DFT results

| formula | symmetry | system | method | remark | formation energy [eV/atom] | measured |
|---|---|---|---|---|---|---|
| IrAsO₄ | No. 109 | - | r2SCAN | - | -1.0 | - |
| TlSnBr₃ | No. 161 | - | PBEsol | - | -0.9 | - |
| ordered K₀.₅Na₀.₅TlCl₂ | No. 10 | - | PBEsol | - | -1.4 | - |
| V₂Cu₃Pd₃ | No. 21 | - | optB86b-vdW | not the ground state; doubtful: it includes the strain energy of another functional's geometry | -0.1 | - |
| RhNiP | No. 216 | - | RPA@r2SCAN | - | -0.5 | - |
| TiNb2MoN4 | P3m1 | - | PBEsol | - | -1.2 | - |
| Ti₃MoN₄ | No. 187 | - | r2SCAN | - | -1.4 | - |
| Mg₃Hf₂TiIr₃Ga₃ | No. 44 | - | PBEsol | - | -0.6 | - |
| K2PtTe2 | Cmc21 | - | r2SCAN | - | -0.9 | - |
| W4Cu | I4/mmm | - | rev-vdW-DF2 | - | 0.3 | - |
| In2IBr | C2/m | - | PBEsol | - | -0.6 | - |
| Mg₂CoZn₂Ag | No. 12 | - | RPA@r2SCAN | - | -0.1 | - |
| ordered SrZn₀.₅Cd₁.₅SnSi | No. 5 | - | PET-OMat-S (machine-learned potential) | - | -0.2 | - |
| stannite-type Cu₂ZnSnS₄ | - | - | LDA | - | -0.6 | Cu2ZnSnS4 (I-4): formation enthalpy -467.6 kJ/mol |
| HfZrMoIr | No. 216 | - | r2SCAN | - | -0.6 | - |
| In₃Bi₃S₂Se₂Te₅ | No. 8 | - | r2SCAN+D3(BJ) | - | -0.4 | - |
| SnHfO₃ | No. 160 | starting from the R3c structure | r2SCAN | - | -2.7 | - |
| Ta₂Pd₃Ru₃Si₄ | No. 139 | - | PET-MAD-S 1.6 (machine-learned potential) | - | -0.4 | - |
| Au₂AgInSb | No. 156 | - | PBEsol | - | 0.0 | - |
| Zn₂Si | No. 225 | - | MS-B86bl | - | 0.2 | - |
| SrCO₃ | No. 160 | - | r2SCAN | - | -2.5 | SrCO3 (Pnma): formation enthalpy -290 kcal/mol (298 K) |
| 2H-BaNiO₃ | - | - | r2SCAN+rVV10 | - | -2.0 | - |
| Be2PN3 | Cmc21 | - | r2SCAN+D3(BJ)-ATM | - | -1.2 | - |
| InGa5P3Sb3 | P3m1 | - | PET-OMat-S (machine-learned potential) | - | -0.2 | - |